Computed values

r2SCAN gives barium substituting for strontium (site 1 of 2) in Sr2Cu (Pnma) (1 in 16) a cell parameter a of 6.965 Å, a cell length b of 4.325 Å, a lattice parameter c of 15.68 Å, an average bond length at the dopant site (3 nearest neighbors) of 3.265 Å and a volume change per atom of 1.194 %.
r2SCAN predicts that niobium substituting for cadmium in cadmium indate (I4_1/amd) (1 in 4) has a cell parameter a of 6.590 Å, a lattice parameter c of 9.337 Å, an average bond length at the dopant site (4 nearest neighbors) of 1.887 Å and a volume change per atom of 3.292 %.
r2SCAN gives CoPtNi2Si5 (P3m1) a cell parameter a of 3.732 Å, a lattice parameter c of 9.921 Å, a density of 7.103 g/cm3, a mean nearest-neighbor separation of 2.297 Å and a closest atom–atom distance of 2.178 Å.
r2SCAN gives tin substituting for magnesium in MgAg4Al2 (R-3m) (1 in 4) a cell parameter a of 4.497 Å, a lattice parameter c of 21.74 Å, an average bond length at the dopant site (14 nearest neighbors) of 3.038 Å and a volume change per atom of 2.763 %.
r2SCAN predicts that chlorine substituting for selenium (site 1 of 2) in CuBSe2 (Pna2_1) (1 in 16) has a cell parameter a of 6.093 Å, a cell length b of 7.382 Å, a lattice parameter c of 6.111 Å, an average bond length at the dopant site (4 nearest neighbors) of 2.509 Å and a volume change per atom of 1.281 %.
r2SCAN gives vanadium substituting for gallium in rhombohedral perovskite lanthanum gallate (1 in 8) a cell parameter a of 5.541 Å, a lattice parameter c of 13.34 Å, an average bond length at the dopant site (6 nearest neighbors) of 1.997 Å and a volume change per atom of 0.272 %.
PBEsol predicts that Mn2Ge (I4/mmm) has a cell parameter a of 3.516 Å and a lattice parameter c of 12.29 Å.
r2SCAN predicts that Ge substituting for Ga (site 3 of 5) in Ga5Al3N7P (P3m1) (1 in 15) has a cell parameter a of 3.243 Å, a lattice parameter c of 21.28 Å, an average bond length at the dopant site (4 nearest neighbors) of 1.918 Å and a volume change per atom of 0.692 %.
r2SCAN gives Sr3CoRuO6 (R-3c) a cell parameter a of 9.638 Å and a lattice parameter c of 10.97 Å.
r2SCAN gives La2Ir5Ni5 (Pmmm) a cell parameter a of 4.021 Å, a cell length b of 5.274 Å and a lattice parameter c of 8.943 Å.
r2SCAN predicts that antimony substituting for phosphorus (3-fold site) in In3B2P2As3 (Cm) (1 in 6) has a cell parameter a of 20.79 Å, a cell length b of 3.860 Å, a lattice parameter c of 5.460 Å, an average bond length at the dopant site (3 nearest neighbors) of 2.402 Å and a volume change per atom of 2.709 %.
PBEsol predicts that a (11-20) film of PdSnSe2 (about 8 Å thick (on the ordered crystal's own axes)) has a cell parameter a of 6.611 Å, a cell length b of 6.809 Å, a mean nearest-neighbor separation of 2.582 Å and a vertical distance between the top and bottom atoms of 5.874 Å.
r2SCAN predicts that Ru2CoNiGe4 (Cm) has a cell parameter a of 11.40 Å, a cell length b of 3.740 Å, a lattice parameter c of 5.405 Å, a density of 8.976 g/cm3, a mean nearest-neighbor separation of 2.358 Å and a conventional unit-cell parameter β of 101.5 °.
r²SCAN+rVV10 gives I substituting for Se (site 4 of 6) in Sn2Ge2Se3Te (Pm) (1 in 12) a cell parameter a of 9.301 Å, a cell length b of 4.064 Å, a lattice parameter c of 11.40 Å, an average bond length at the dopant site (3 nearest neighbors) of 3.134 Å and a volume change per atom of 0.845 %.
r2SCAN predicts that Sr3Pd (Cmcm) has a cell parameter a of 4.281 Å, a cell length b of 14.15 Å and a lattice parameter c of 10.46 Å.
r2SCAN gives hafnium substituting for tantalum (15-fold site) in Ta3AlC (Cmcm) (16.7% Hf) a cell parameter a of 3.216 Å, a cell length b of 11.03 Å, a lattice parameter c of 8.523 Å, an average bond length at the dopant site (2 nearest neighbors) of 2.239 Å and a volume change per atom of 2.226 %.
r2SCAN predicts that B2 cobalt aluminide has a cell parameter a of 2.821 Å. Experimentally, CoAl (Pm-3m) has a = 2.855 Å (CsCl type).
PBEsol predicts that palladium substituting for cobalt in CoAu2AgIn (P3m1) (1 in 6) has a cell parameter a of 4.357 Å, a lattice parameter c of 5.521 Å, an average bond length at the dopant site (11 nearest neighbors) of 2.821 Å and a volume change per atom of 1.157 %.
HSE06 predicts that In2AlP3 (C222) has a cell parameter a of 5.761 Å, a cell length b of 17.24 Å and a lattice parameter c of 5.749 Å.
r2SCAN gives copper selenophosphate (Pmn2_1) a cell parameter a of 7.675 Å, a cell length b of 6.668 Å and a lattice parameter c of 6.377 Å. In experiments on Cu3PSe4 (Pmn21), a = 7.685, b = 6.656, c = 6.377 Å (diffraction, on the paper's own axes).
r2SCAN predicts that arsenic substituting for selenium (next to 3 Cu and 1 Nb) in Cu6TaNbSe8 (F-43m) (3.12% As) has a cell parameter a of 11.33 Å, an average bond length at the dopant site (4 nearest neighbors) of 2.425 Å and a volume change per atom of 0.059 %.
r2SCAN predicts that Ti3Ru2Au (P4/mmm) has a cell parameter a of 3.058 Å and a lattice parameter c of 9.853 Å.
r2SCAN predicts that zinc substituting for silver (8-fold site) in Mg5Ag4Cu (P4/mmm) (1 in 16) has a cell parameter a of 3.218 Å, a lattice parameter c of 16.82 Å, an average bond length at the dopant site (8 nearest neighbors) of 2.850 Å and a volume change per atom of -0.250 %.
r2SCAN gives Co substituting for V in MnV2O4 (I41/amd) (1 in 8) (remark: not the ground state) a cell parameter a of 6.034 Å, a lattice parameter c of 8.423 Å, an average bond length at the dopant site (6 nearest neighbors) of 2.100 Å and a volume change per atom of 0.252 %.